DFT results

HSE06 run on Al4NP2Sb [P-4m2, tetragonal], under biaxial strain of +0.8% in the (110) plane (remark: without LO-TO splitting) finished: top optical phonon = 503 cm⁻¹
B3PW91 run on SnCl4 [C2/c, monoclinic], at 3 GPa finished: calculated band gap = 4.66 eV
r2SCAN run on TiNa2Cl6 [P-3m1, trigonal] (remark: doubtful: two programs disagree under PBEsol) finished: lattice constant c = 5.963 Å
PBEsol run on ordered Mg0.5Cd0.25Hg0.25Se [Pm, monoclinic], under biaxial strain of +1% in the (100) plane finished: lowest optical phonon at the zone centre (negative if imaginary) = 21.67 cm⁻¹
HSE06 run on Cu2SrSiAs [I4mm, tetragonal], lattice parameters set to SrPd2SiAs values finished: density of states within about 0.2 eV of the Fermi level = 0.200 states/eV per atom
DD-r²SCANH+SOC run on GaY3O6 [Cmc2_1, orthorhombic], at 8 GPa finished: calculated smallest direct gap = 6.982 eV [experiment: GaY3O6 (Cmc21) at ambient pressure: band gap 5.49 eV (powder, UV-visible absorption)]
TM run on TiRuCN [Pmm2] finished: density of states within about 0.2 eV of the Fermi level = 0.586 states/eV per atom, mean Fermi velocity = 2.133 10⁵ m/s
r2SCAN run on Sn3CdZnO8 [Cm, monoclinic], +0.5% [010] uniaxial strain finished: energy relative to the unstrained cell = 0.244 meV/atom, uniaxial stress, positive in tension = 1.195 GPa